| Compound | Space group | System | Theory | Result | experimental value |
|---|---|---|---|---|---|
| HfSn$_{3}$O$_{8}$ | C2/m | - | PBEsol | lattice constant a 9.569 Å; lattice constant b 6.431 Å; lattice constant c 4.784 Å | - |
| BiInS3 | - | Ge substituting for In in a sheet, 1 in 7 | PBEsol | lattice constant a 3.870 Å; height between the outermost atoms 6.303 Å; mean distance from the doped site to its 6 nearest neighbours 2.634 Å; change in area per atom -0.947 % | - |
| ordered Hf$_{0.6}$Zr$_{0.4}$C | R-3m | phosphorus at the carbon position (next to 6 Zr), 6.67% P | PBE | lattice constant a 3.332 Å; lattice constant c 40.86 Å; mean distance from the doped site to its 6 nearest neighbours 2.499 Å; change in volume per atom 2.643 % | - |
| cobalt(II) aluminate | Fd-3m | zinc at the cobalt position, 1 in 4 | PBEsol | lattice constant a 8.112 Å; mean distance from the doped site to its 4 nearest neighbours 1.949 Å; change in volume per atom 0.046 % | - |
| MgPtO$_{2}$ | R-3m | - | PBE | lattice constant a 2.969 Å; lattice constant c 18.36 Å | - |
| Ca2Sn | Pnma | Ag substituting for Ca (4-fold site), 1 in 16 | PBE | lattice constant a 7.542 Å; lattice constant b 5.161 Å; lattice constant c 9.524 Å; mean distance from the doped site to its 4 nearest neighbours 3.093 Å; change in volume per atom -3.624 % | - |
| Sn3SiGe4 | P-43m | B substituting for Sn, 1 in 12 | r²SCAN | lattice constant a 5.889 Å; mean distance from the doped site to its 4 nearest neighbours 2.156 Å; change in volume per atom -4.415 % | - |
| ordered Ta$_{0.25}$Nb$_{0.75}$ | Fm-3m | - | PBE | lattice constant a 6.621 Å | - |
| HfTiN2 | P4/nmm | C substituting for N (next to 5 Hf and 1 Ti), 25% C | r²SCAN | lattice constant a 3.140 Å; lattice constant c 8.815 Å; mean distance from the doped site to its 6 nearest neighbours 2.235 Å; change in volume per atom 1.879 % | - |
| Al$_{3}$Ga$_{3}$As$_{4}$Sb$_{2}$ | Cm | - | r²SCAN | lattice constant a 7.144 Å; lattice constant b 12.37 Å; lattice constant c 7.143 Å; density 4.649 g/cm³; mean distance to the nearest neighbour 2.488 Å; β of the conventional cell 109.5 ° | - |
| GeSi$_{2}$N$_{4}$ | P2$_{1}$/m | sulfur at the nitrogen position (site 3 of 4), 1 in 16 | PBEsol | lattice constant a 7.964 Å; lattice constant b 3.036 Å; change in volume per atom 4.618 % | - |
| thortveitite-type indium digermanate | - | - | PBEsol | lattice constant a 6.658 Å; lattice constant b 8.869 Å; lattice constant c 4.961 Å; density 5.645 g/cm³; mean distance to the nearest neighbour 1.823 Å; β of the conventional cell 102.1 ° | a = 6.647, b = 8.773, c = 4.918 Å (300 K, X-ray diffraction, on the paper's own axes) |
| Rh2O3(II)-type aluminum(III) oxide | - | - | PBE | lattice constant a 7.091 Å; lattice constant b 4.848 Å; lattice constant c 4.988 Å; density 3.950 g/cm³; mean distance to the nearest neighbour 1.876 Å; shortest distance between two atoms 1.867 Å | Al2O3 (phase not stated): density = 3.98 g/cm³ |
| ordered Hf$_{0.5}$Zr$_{0.5}$O$_{2}$ | P-4m2 | bismuth at the hafnium position, 25% Bi | PBEsol | lattice constant a 3.610 Å; lattice constant c 5.242 Å; mean distance from the doped site to its 4 nearest neighbours 2.210 Å; change in volume per atom 3.321 % | - |
| ZrHfCN | R3m | tungsten at the zirconium position, 25% W | PBE | lattice constant a 3.238 Å; lattice constant c 15.94 Å; mean distance from the doped site to its 6 nearest neighbours 2.275 Å; change in volume per atom -2.515 % | - |
| NaMgAs | P4/nmm | - | PBE | lattice constant a 4.419 Å; lattice constant c 7.191 Å | a = 4.422 Å |
| Na$_{2}$AgIn$_{3}$S$_{6}$ | C2/m | - | PBEsol | lattice constant a 6.548 Å; lattice constant b 11.33 Å; lattice constant c 6.848 Å | - |
| TaSnSe$_{2}$S$_{2}$ | - | freestanding sheet | PBEsol | lattice constant a 3.534 Å; lattice constant b 6.610 Å; mean distance to the nearest neighbour 2.541 Å; height between the outermost atoms 3.203 Å; mean distance from S to its 3 nearest neighbours 2.535 Å; mean distance from Se to its 3 nearest neighbours 2.665 Å | - |
| VNb2CN2 | P-6m2 | Mo substituting for V, 1 in 4 | r²SCAN | lattice constant a 2.928 Å; lattice constant c 8.438 Å; mean distance from the doped site to its 6 nearest neighbours 2.142 Å; change in volume per atom 1.042 % | - |
| ordered Zr$_{0.25}$Ti$_{0.75}$O$_{2}$ | Cm | - | PBEsol | lattice constant a 10.57 Å; lattice constant b 3.838 Å; lattice constant c 7.649 Å | - |
| ordered GaS$_{0.5}$Se$_{0.5}$ | P-6m2 | - | PBE+D3(BJ) | lattice constant a 3.694 Å; lattice constant c 15.62 Å; density 4.508 g/cm³; mean distance to the nearest neighbour 2.416 Å; mean distance from S to its 3 nearest neighbours 2.380 Å | - |
| InB2N3 | P63/mcm | Si substituting for B, 1 in 12 | LDA | lattice constant a 4.870 Å; lattice constant c 6.960 Å; mean distance from the doped site to its 3 nearest neighbours 1.652 Å; change in volume per atom 0.767 % | - |
| SnBiSbSe4 | R3m | - | rev-vdW-DF2 | lattice constant a 4.152 Å; lattice constant c 39.16 Å; density 6.521 g/cm³; mean distance to the nearest neighbour 2.909 Å; mean spacing of the layers 13.05 Å | - |
| TiNbN$_{2}$ | Pmm2 | hafnium at the niobium position, 1 in 8 | PBE | lattice constant a 2.796 Å; lattice constant b 2.942 Å; lattice constant c 5.092 Å; mean distance from the doped site to its 6 nearest neighbours 2.233 Å; change in volume per atom 0.721 % | - |